Calculated properties

In2P2Se3S5 (space group P21) was studied in HSE06+D3, where its average volume per atom equals 24 Å3/atom.

Within DFT (r2SCAN), KHg2 (space group P6/mmm) is found to have an average volume per atom of 31 Å3/atom. Experimentally, KHg2 (Imma) has a volume of 30.55 Å³/atom (diffraction).